GFN1-xTB (tight binding) run on beta-tin Si (space group I41/amd) finished: atomic volume = 16.8 Å^3/atom [observed: Si (Fd-3m): volume 20.02 Å³/atom (diffraction)]
PET-MAD-S 1.6 (machine-learned potential) run on HfZrSi2O8 (space group I-4m2), at 10 GPa finished: atomic volume = 10.4 Å^3/atom
MACE-MPA-0 (machine-learned potential) run on Mn₂FeO₃ (space group P2/m), (001) biaxial strain, ε = -0.75% finished: atomic volume = 11.4 Å^3/atom
revPBE run on ordered Zn₀.₂₅Cd₀.₇₅O (space group Pm3̄m) finished: atomic volume = 13.2 Å^3/atom
GGA-PBE run on cubic perovskite potassium tantalate, (001) biaxial strain, ε = -1.6% finished: atomic volume = 12.5 Å^3/atom [observed: unstrained KTaO3 (Pm-3m): volume 12.69 Å³/atom (298 K, diffraction)]
PET-OMAD-S (machine-learned potential) run on CdZn₂O₃ (space group Imm2), (100) biaxial strain, ε = -0.75% finished: atomic volume = 13.0 Å^3/atom
rev-vdW-DF2 run on WMoTe4 (space group Cm), +1.6% uniaxial strain along [010] finished: atomic volume = 25.8 Å^3/atom
MACE-MPA-0 (machine-learned potential) run on Sc₅Sn₃ (space group P6₃/mcm) finished: atomic volume = 23.6 Å^3/atom [observed: volume 22.85 Å³/atom (diffraction)]
MACE-MPA-0 (machine-learned potential) run on CoFe (space group Cmm2), (010) biaxial strain, ε = +1.5% finished: atomic volume = 11.8 Å^3/atom [observed: unstrained CoFe (Pm-3m): volume 11.66 Å³/atom (diffraction)]
PET-OMat-S (machine-learned potential) run on Cu₂NiSn (space group F4̄3m), P = 5 GPa finished: atomic volume = 13.4 Å^3/atom [observed: Cu2NiSn (Fm-3m) at ambient pressure: volume 13.26 Å³/atom (diffraction)]
GGA-PBE run on LuScTa2O8 (space group P2), -0.75% biaxial strain in the (001) plane finished: atomic volume = 12.1 Å^3/atom
r²SCAN run on Sc₂InGaSe₆ (space group R3) finished: atomic volume = 24.2 Å^3/atom